Simulation summary

- In2AlGaTe6 (space group P1, No. 1): MACE-MPA-0 (machine-learned potential) lowest Γ-point phonon frequency excluding acoustic modes (imaginary reported as negative) 27.69 1/cm
- Li2TaPO6 (space group P4/m, No. 83): PET-OMat-S (machine-learned potential) lowest Γ-point phonon frequency excluding acoustic modes (imaginary reported as negative) -532.1 1/cm
- In3GaTe3Se (space group Immm), +1.6% uniaxial strain along [100]: PBEsol volume 27.3 Å3/atom
- O3-nickel dioxide, +2.4% biaxial strain in the (0001) plane: PBE+D3(BJ) energy relative to the unstrained structure 13.04 meV atom⁻¹, mean in-plane stress (negative in compression) 8.000 GPa
- In2PAs (space group R3m, No. 160): PBE+D3(BJ) (remark: doubtful: it includes the strain energy of another functional's geometry) formation enthalpy -0.17 eV atom⁻¹
- CsO3Cl (space group Pmn21), +3% biaxial strain in the (100) plane: PET-OMAD-S+D3(BJ) (machine-learned potential) energy relative to the unstrained structure 2.893 meV atom⁻¹, mean in-plane stress (negative in compression) 0.801 GPa
- TiNbN2 (space group C2/m, No. 12): MACE-MPA-0 (machine-learned potential) formation enthalpy -1.39 eV atom⁻¹
- GeTi3O8 (space group R3m, No. 160), +2.4% biaxial strain in the (0001) plane: PBEsol volume 23.8 Å3/atom
- MgCdSSe (space group P3m1, No. 156), -1.6% biaxial strain in the (10-10) plane: r2SCAN lowest Γ-point phonon frequency excluding acoustic modes (imaginary reported as negative) 56.01 1/cm, ε_∞ (isotropic average) 4.897, polarization-averaged long-wavelength refractive index 2.213
- RuPdSi2 (space group P21, No. 4): PBEsol ⟨d_NN⟩ (Ru site, 13-fold coordination) 2.703 Å
- GaAl5P6 (space group P3m1, No. 156): PBE volume 20.9 Å3/atom
- CaZnTi2O6 (space group P4/mmm, No. 123): MACE-MPA-0 (machine-learned potential) lowest Γ-point phonon frequency excluding acoustic modes (imaginary reported as negative) -158.9 1/cm
- ScIn3N4 (space group Pm-3m): PBEsol compression modulus 186 GPa
- TaPt4S10 (space group C2/m, No. 12), -3% biaxial strain in the (100) plane: PBE+D3(BJ) longest S–neighbour distance in the first coordination sphere 2.476 Å, ε_zz (z normal to the (100) plane) 2.984 %
- HfVS4 (space group P-4m2, No. 115): PBE electronic density of states near the Fermi level (within about 0.2 eV) 0.529 states/eV per atom, degree of spin polarisation around E_F 86.29 %, maximum atom-resolved spin moment 1.272 μ_B
- In4Ga3P6As (space group R3m, No. 160): PBE volume 24.9 Å3/atom
- Ti4CrC5 (space group R-3m, No. 166): PBE maximum atom-resolved spin moment 0.319 μ_B
- spinel sodium molybdate, -1% biaxial strain in the (001) plane: HSE06@PBE calculated band gap E_g 6.34 eV; vs experimental value: unstrained Na2MoO4 (Fd-3m): optical gap 4.57 eV (absorption edge from [F(R)hv]^2 plot, UV-Vis diffuse reflectance)
- ZrRuN2 (space group R-3m, No. 166), +1.5% uniaxial strain along [11-20]: PBEsol (remark: without LO-TO splitting) highest-frequency Γ mode without LO–TO splitting 604 1/cm
- cubic rubidium lead trichloride, at 1 GPa: PET-OMat-S (machine-learned potential) volume 35.7 Å3/atom
- Ba2LaNbO6 (space group C2/m, No. 12), -0.75% biaxial strain in the (010) plane: PBEsol volume 15.7 Å3/atom; vs experimental value: unstrained Ba2LaNbO6 (C2/m): volume 16.10 Å³/atom (diffraction)
- Ni2OSBr2 (space group Pmm2, No. 25): r²SCAN+rVV10 magnetization M 0.33 μ_B/atom
- InGaSSe (space group P-6m2): PBE+D3(BJ) calculated band gap E_g 0.63 eV
- Ba3Nb2CrO9 (space group P-3m1, No. 164): PBE+U volume 13.8 Å3/atom